Crystal; Space group; System; Functional; Remark; Refractive index; Birefringence Δn; experiment
rhombohedral praseodymium orthoaluminate; -; -; BLYP; of the electrons alone, at long wavelengths; 2.12; 0.0253; -
wolframite-type manganese(II) molybdate; -; geometry optimized at the r²SCAN-D4 level; HSE06 hybrid DFT; on the structure from r²SCAN+D4, of the electrons alone, at long wavelengths; 2.51; 0.285; MnMoO4 (C2/m): refractive index 2.11 (mean index, strongly birefringent)
Bi₂ZnB₂O₇ (bismuth zinc oxyborate); Pba2; geometry: r2SCAN; r²SCAN with independent particles and HSE06's gap, at long wavelengths; -; 2.04; 0.0394; -
Ag₂Mo₂O₇ (disilver dimolybdate); P1̄; -; B3LYP; "it relaxed far from the starting structure; of the electrons alone, at long wavelengths"; 2.02; 0.145; -
chalcopyrite copper gallium disulfide; -; geometry: r2SCAN-rVV10; r2SCAN meta-GGA; of the electrons alone, at long wavelengths; 2.72; 0.00866; refractive index 2.67 (chalcopyrite), size of the birefringence 0.0057 (ne < no)
nitrate of potash phase II; -; -; PBE0; of the electrons alone, at long wavelengths; 1.41; 0.149; refractive index 1.335 (at 589 nm, lower of two listed indices), size of the birefringence 0.172 (niter, single crystal, at 589 nm)
scheelite-type europium(II) tungstate; -; -; DFT-LDA; of the electrons alone, at long wavelengths; 4.16; 0.678; -
chalcopyrite zinc silicon diarsenide; I4̄2d; -; PBE0; of the electrons alone, at long wavelengths; 3.17; 0.0207; refractive index 3.19 (chalcopyrite, at 10600 nm)
BaTm₂ZnO₅; Pnma; -; revPBE; of the electrons alone, at long wavelengths; 2.11; 0.0192; -
perovskite barium zirconium trisulfide; Pnma; -; revPBE+D3; of the electrons alone, at long wavelengths; 3.08; 0.0362; -
CsCl-type CsI; Pm-3m; on the r2SCAN+rVV10 structure; r²SCAN+rVV10 with independent particles and r²SCAN+rVV10's gap, at 589 nm; -; 1.92; 0.000; refractive index 1.7876 (at 589.3 nm)
pyromorphite (lead chloride phosphate); -; -; HSEsol; of the electrons alone, at long wavelengths; 2.00; 0.00135; refractive index 2.058 (pyromorphite, at 589 nm), size of the birefringence 0.011 (pyromorphite, at 589 nm)
KCl (muriate of potash); -; geometry: r2SCAN-rVV10; r²SCAN+rVV10 with independent particles and G0W0's gap, at long wavelengths; -; 1.48; 0.000; refractive index 1.46 (mid-IR optics)
c-boron monophosphide; -; -; r2SCAN meta-GGA; of the electrons alone, at long wavelengths; 2.96; 0.000; refractive index 3.34 (at 458 nm, 298 K, Brewster angle)
SmNbO4; C2/c; -; BLYP; of the electrons alone, at long wavelengths; 2.12; 0.0738; -
BeTe; F-43m; on the r2SCAN structure; DFT (PBEsol); on the structure from r²SCAN, of the electrons alone, at long wavelengths; 2.74; 0.000; refractive index 2.65 (at 589 nm)
rock-salt CsF; Fm-3m; -; DFT (PBEsol); of the electrons alone, at long wavelengths; 1.56; 0.000; refractive index 1.48 (at 390 nm)
CuSO₄ (copper sulphate); Pnma; structure from r2SCAN with a Hubbard U correction; HSE06 hybrid DFT; on the structure from r²SCAN+U, of the electrons alone, at long wavelengths; 1.73; 0.0198; refractive index 1.733 (chalcocyanite, at 589 nm)
Ca4PrO(BO3)3; Cm; -; B3LYP; of the electrons alone, at long wavelengths; 1.70; 0.0333; -
Bi4Si3O12; I-43d; -; HSE06+D3; of the electrons alone, at long wavelengths; 1.95; 0.000; refractive index 2.05 (eulytine, at 589 nm)
fluorite cadmium(II) fluoride; -; geometry: r2SCAN; r²SCAN with independent particles and HSE06's gap, at 589 nm; -; 1.60; 0.000; refractive index 1.5726 (at 632.8 nm)
Si (elemental silicon); -; -; HSE06+D3; of the electrons alone, at long wavelengths; 3.33; 0.000; refractive index 3.42 (mid-infrared)
cubic strontium dichloride; -; geometry: r2SCAN-rVV10; r2SCAN meta-GGA; of the electrons alone, at long wavelengths; 1.67; 0.000; refractive index 1.6
beta-silver(I) molybdate; -; -; B3LYP; of the electrons alone, at long wavelengths; 2.01; 0.000; -
beryllonite (sodium beryllium phosphate); -; geometry: r2SCAN-rVV10; r2SCAN meta-GGA; of the electrons alone, at long wavelengths; 1.56; 0.0104; refractive index 1.558 (beryllonite, at 589 nm, single listed index), size of the birefringence 0.009 (beryllonite, single crystal, at 589 nm)
tetragonal KN3; I4/mcm; on the r2SCAN structure; HSE06 hybrid DFT; on the structure from r²SCAN, of the electrons alone, at long wavelengths; 1.57; 0.227; size of the birefringence 0.14 (at 589 nm, approximate value)
K₂Mo₂O₇ (dipotassium dimolybdate); P1̄; -; BLYP; of the electrons alone, at long wavelengths; 1.75; 0.227; -
BaCuB₂O₅; C2; -; BLYP; of the electrons alone, at long wavelengths; 1.97; 0.553; -
BaTi5O11; P21/c; -; DFT (PBEsol); of the electrons alone, at long wavelengths; 2.44; 0.0743; -
Sr₂AlNbO₆ (strontium aluminum niobate); Fm3̄m; -; B3LYP; of the electrons alone, at long wavelengths; 2.00; 0.000; -
ZnSe (zinc(II) selenide); -; -; PBE+D3; of the electrons alone, at long wavelengths; 2.69; 0.000; refractive index 2.6 (cubic, single crystal, at 633 nm)
GaAs (gallium(III) arsenide); -; -; r2SCAN meta-GGA; of the electrons alone, at long wavelengths; 3.41; 0.000; refractive index 3.6 (cubic -43m)